| Formula | Symmetry | System | Method | Computed electronic band gap [eV] | experimental value |
|---|---|---|---|---|---|
| magnesium telluride | No. 216 | +2.4% uniaxial strain along [110] | LC-ωPBE | 7.73 | unstrained MgTe (F-43m): band gap 3.6 eV |
| AuPtCuMn | No. 47 | - | PBEsol+SOC | 0.00 | - |
| TcBaN3 | No. 63 | - | PBEsol | 0.00 | - |
| Pd3Co | No. 123 | +1% biaxial strain in the (001) plane | r2SCAN | 0.00 | - |
| ZnPdPtHf | No. 119 | - | HISS | 0.00 | - |
| SrThBr6 | R-3 | +2% biaxial strain in the (0001) plane | SCAN | 4.43 | - |
| GeAsSe | Pnna | - | TASK | 2.31 | - |
| In2Sc2YN5 | No. 166 | - | r2SCAN-L | 1.52 | - |
| CaMg2P2 | P-3m1 | - | HSE06 | 2.11 | - |
| Al3Cu2Ru | No. 123 | - | AM05 | 0.00 | - |
| Ge3S4Se2 | No. 156 | - | HISS+SOC | 0.65 | - |
| CdHgS2 | Pmn21 | on the lattice of CdHgSe2 | WC | 0.00 | - |
| Sn3CdPb2S6 | No. 12 | - | HSEsol | 0.69 | - |
| Ga3InP3Sb | No. 156 | - | HSE06 | 0.33 | - |
| YLi2O6I | No. 148 | at 16 GPa | r2SCAN | 4.26 | - |
| In2Zn2MgSe6 | No. 1 | +2% biaxial strain in the (100) plane | HSE06 | 1.91 | - |
| Ni2Fe3MnGe2 | No. 69 | - | HSE06 | 0.00 | - |
| Ru3HfB | No. 221 | - | HISS+SOC | 0.00 | - |
| LaHS2 | No. 11 | -3% uniaxial strain along [100] | HSE06 | 3.38 | - |
| GaPO2S2 | P1 | - | MS2 | 3.54 | - |
| ZrCu2P2 | No. 164 | +4.5% uniaxial strain along [0001] | HSE06 | 0.00 | - |
| SnAl2Se | No. 122 | +1% biaxial strain in the (110) plane | HSE06 | 1.45 | - |
| SnPb2SiO8 | C2/m | on the lattice of SnGe2SiO8 | HSE06 | 3.33 | - |
| W2RuTiN4 | No. 25 | - | HSE06 | 0.00 | - |
| MgCaAsI | No. 166 | on the lattice of CaMgSbI | r2SCAN+D3(BJ) | 2.16 | - |
| Ta2W2Si7Ge | No. 107 | - | HSE06 | 0.00 | - |
| BaLiOH | No. 129 | - | HSE06 | 3.34 | - |
| GaLa4PS2 | No. 10 | on the lattice of Y4GaPS2 | HISS+SOC | 0.00 | - |
| In2AgPSe2 | No. 119 | -1% biaxial strain in the (001) plane | CAM-B3LYP | 3.56 | - |
| Sn3Ge5 | R3m | - | HSE06 | 0.00 | - |
| GaSnAgF6 | No. 143 | +3% biaxial strain in the (0001) plane, other dimensions held | BEEF-vdW | 3.46 | - |
| La6N2Se3S | No. 5 | - | HSEsol | 0.00 | - |